Crystal; Symmetry; Case; Theory; Remark; Maximum zone-center phonon frequency (no LO-TO splitting) [cm^-1]; observed
rhombohedral Ru4Ge3C; R3; uniaxially strained by +1% along [0001]; PET-OMat-S (machine-learned potential); without LO-TO splitting; 544; -
trigonal indium aluminum gallium arsenide (In3AlGa2As6); P31m; -; PET-OMAD-S (machine-learned potential); without LO-TO splitting; 323; -
monoclinic magnesium cadmium zinc telluride (Mg2CdZnTe4); Pm; -; MACE-MPA-0 (machine-learned potential); without LO-TO splitting; 241; -
GeSi4C5; I-4; -; r2SCAN; without LO-TO splitting; 858; -
tetragonal calcium tin germanide (CaSnGe2); P4/mmm; -; PET-OMAD-S (machine-learned potential); without LO-TO splitting; 215; -
HfSiC2; P63mc; -; PET-OMat-S (machine-learned potential); without LO-TO splitting; 790; -
monoclinic hafnium zirconium copper phosphide (HfZrCuP); P21/m; -; MACE-MPA-0 (machine-learned potential); without LO-TO splitting; 314; -
tetragonal tin silicide (SnSi2); I-4m2; -; PBE; without LO-TO splitting; 427; -
rutile SnO2; P42/mnm; -; r2SCAN; without LO-TO splitting; 765; highest zone-centre phonon 779.2 cm⁻¹ (rutile, powder, Raman)
Pb3ZrHf2O9; Pmm2; on the lattice of Pb3ZrTi2O9; r2SCAN; without LO-TO splitting; 826; -
Mo3Mn3IrPt; Pm; -; PET-OMat-S (machine-learned potential); without LO-TO splitting; 261; -
rhombohedral SnGeSSe; R3m; -; MACE-MPA-0 (machine-learned potential); without LO-TO splitting; 217; -
monoclinic niobium molybdenum silicide (Nb3MoSi8); P2/m; -; PET-OMAD-S (machine-learned potential); without LO-TO splitting; 343; -
ZnIn2Te4; I-4; at 6 GPa; LDA; without LO-TO splitting; 225; ZnIn2Te4 (I-4) at ambient pressure: highest zone-centre phonon 171 cm⁻¹ (far-infrared reflectivity)
TiAl2; Cmmm; +2.25% uniaxial strain along [001], other dimensions held; PET-OMat-S (machine-learned potential); without LO-TO splitting; 332; -
tetragonal SnZnSeTe; P4/mmm; -; PET-MAD-S 1.6 (machine-learned potential); without LO-TO splitting; 113; -